First-principles data

With r²SCAN, we obtain for CsHgCl (space group P63/mmc, #194) a calculated band gap of 2.59 eV.
With r²SCAN, we obtain for Li3Br2Cl (space group P-3m1, #164) a formation energy of -1.84 eV/atom.
Calculations on TlCr3O8 (space group C2/m, #12) with r2SCAN+rVV10 yield a volume of 14.6 Å³/atom.
With r²SCAN, we obtain for AlB2-type YbB2 a formation energy of -0.49 eV/atom.
Experimentally, Li2Se (Fm-3m) has a density of 2.91 g/cm³ and a cohesive energy of 3.34 eV per atom (heats of formation). With r²SCAN, we obtain for Li2Se (space group P63mc, #186) a density of 2.90 g/cm³, an energy above competing phases of 44 meV/atom and a cohesive energy of 3.28 eV/atom.
In experiments on NiAl (Pm-3m), the volume is 11.96 Å³/atom (diffraction). In experiments on NiAl (CsCl type, Pm-3m), the formation enthalpy is -28.3 kcal/mol, or -0.614 eV/atom (298 K). With LDA, we obtain for NiAl (space group P213) (compare: structure) a volume in LDA of 11.61 Å³ per atom and a formation energy in LDA of -0.676 eV per atom.
Calculations on TiP-type HfAs (space group P63/mmc, #194) with r²SCAN yield a shear modulus of 72 GPa and a Young's modulus of 184 GPa.
Calculations on NaBa2LuO2(O2)2 (space group C2) with r²SCAN yield a magnetic moment of 0.00 μB/atom.